r2SCAN+rVV10 predicts that LaCrGe3 [P63/mmc] (-2% biaxial strain in the (0001) plane) has a density of states within about 0.2 eV of the Fermi energy of 0.372 states/eV per atom, an electron spin polarization in an energy window around E<sub>F</sub> of 39.95 % and a largest local spin magnetic moment μ<sub>spin</sub> of 2.409 μ_B. In experiments on unstrained LaCrGe3 (hexagonal perovskite, P63/mmc), the ordered moment is 1.4 μB (for Cr, 5 K, neutron powder diffraction).